With rev-vdW-DF2, we obtain for NbPt3S8 (C2/m) a volume per atom of 19 Å³ per atom.
Calculations on MgHgPbSnTe4 (P2/m) with DFT (r2SCAN) yield a volume per atom of 31 Å³ per atom.
With PET-OMat-S+D3(BJ) (machine-learned potential), we obtain for wurtzite ZnS (P63mc) a volume per atom of 19 Å³ per atom. When it is measured, the volume is 19.81 Å³/atom (diffraction).
With hybrid DFT (HSE06), we obtain for NiAs-type NbS (P63/mmc) (at 7.5 GPa) a volume per atom of 15 Å³ per atom. Experimentally, NbS (P63/mmc) at ambient pressure has a volume of 15.42 Å³/atom (diffraction).
Calculations on NpCl3 (P63/m) with DFT (r2SCAN) yield a volume per atom of 26 Å³ per atom. In experiments on it, the volume is 25.36 Å³/atom (diffraction).
With SG4, we obtain for HgKNO3Cl2 (P63/mmc) (remark: doubtful: it relaxed to a cell whose proportions differ from the given one's by over 8%) a volume per atom of 21 Å³ per atom.
Calculations on Cu2LaAsP (Cmcm) with PET-OMat-S (machine-learned potential) yield a volume per atom of 18 Å³ per atom.
With DFT-PBEsol, we obtain for AgSn2Sb (R-3m) a volume per atom of 25 Å³ per atom.
Calculations on PdCo2Fe5 (R3m) with hybrid DFT (HSE06) yield a volume per atom of 13 Å³ per atom.
With DFT (r2SCAN), we obtain for Cd3PbS3Se (R3m) (at 4 GPa) a volume per atom of 27 Å³ per atom.
With r2SCAN+D3(BJ)-ATM, we obtain for C10H6Cl2N2S2 (P-1) (at 1 GPa) a volume per atom of 12 Å³ per atom. Experimentally, C10H6Cl2N2S2 (P-1) at ambient pressure has a volume of 12.72 Å³/atom (153 K, diffraction).
Calculations on Pt5NiAu4 (P4/mmm) with DFT-PBEsol yield a volume per atom of 15 Å³ per atom.
With PET-OMAD-S (machine-learned potential), we obtain for scheelite-type NaO4I (+1% biaxial strain in the (001) plane) a volume per atom of 15 Å³ per atom. Experiment gives unstrained NaO4I (I41/a) a volume of 14.18 Å³/atom (diffraction).
With hybrid DFT (HSE06), we obtain for La4ScSbSe2 (P2/m) a volume per atom of 31 Å³ per atom.
Calculations on VHgS2 (Pmc21) (spins ferromagnetic) with rVV10 yield a volume per atom of 21 Å³ per atom.
With DFT-PBEsol, we obtain for Cd3Nb (Pm-3m) a volume per atom of 19 Å³ per atom. As measured, it has a volume of 18.72 Å³/atom (diffraction).
With MS0, we obtain for Hf2N2Se (P63/mmc) (+1.6% biaxial strain in the (0001) plane) a volume per atom of 15 Å³ per atom.
Calculations on ZrSiC2 (P-4m2) with PET-MAD-S 1.6 (machine-learned potential) yield a volume per atom of 13 Å³ per atom.
Calculations on MoW3Se4Te4 (Cm) (+2% uniaxial strain along [100]) with r2SCAN+D3(BJ) yield a volume per atom of 24 Å³ per atom.
With PET-MAD-S 1.6 (machine-learned potential), we obtain for Mo3CrV8 (C2/m) (+0.5% biaxial strain in the (100) plane) a volume per atom of 14 Å³ per atom.
Calculations on CdZn4Se4Te (R3m) (+2% biaxial strain in the (0001) plane) with DFT-PBEsol yield a volume per atom of 25 Å³ per atom.
Calculations on CaSrS2O8 (R-3) with hybrid DFT (HSE06) yield a volume per atom of 13 Å³ per atom.
With DFT (r2SCAN), we obtain for Ni2AgAsO6 (R3) (spins ferromagnetic) a volume per atom of 10 Å³ per atom.
With DFT (LDA), we obtain for GaIn2P2As (Imm2) a volume per atom of 24 Å³ per atom.
Calculations on chalcopyrite InAgSe2 (I-42d) (+1% biaxial strain in the (110) plane) with LAK yield a volume per atom of 30 Å³ per atom. Experiment gives unstrained InAgSe2 (I-42d) a volume of 27.00 Å³/atom (diffraction).
With DFT (r2SCAN), we obtain for C40 CrSi2 (+1% uniaxial strain along [0001]) a volume per atom of 12 Å³ per atom. Experimentally, unstrained CrSi2 (P6422) has a volume of 12.02 Å³/atom (diffraction).
Calculations on CoPtFe5Mn (Amm2) (at 2.5 GPa) with PET-OMat-S (machine-learned potential) yield a volume per atom of 12 Å³ per atom.
With optB88-vdW, we obtain for Cd3MgS3Se (Pmmm) (+1.5% biaxial strain in the (100) plane) a volume per atom of 21 Å³ per atom.
With PET-OMat-S (machine-learned potential), we obtain for BeSiSb2 (Amm2) a volume per atom of 25 Å³ per atom.
With DFT (r2SCAN), we obtain for AlAu5 (P4/mmm) (+0.8% biaxial strain in the (001) plane) a volume per atom of 17 Å³ per atom.
With r2SCAN+D3(BJ)-ATM, we obtain for C28H12F4N4O2S2 (P-1) (at 1 GPa) a volume per atom of 10 Å³ per atom. As measured, C28H12F4N4O2S2 (P-1) at ambient pressure has a volume of 11.58 Å³/atom (298 K, diffraction).
Calculations on WO3 (P-421m) (-2.4% uniaxial strain along [001]) with DFT (r2SCAN) (remark: doubtful: the cell's symmetry or starting geometry may have kept it from a lower structure) yield a volume per atom of 14 Å³ per atom. Measurements on unstrained WO3 (P21/c) find a volume of 13.22 Å³/atom (diffraction).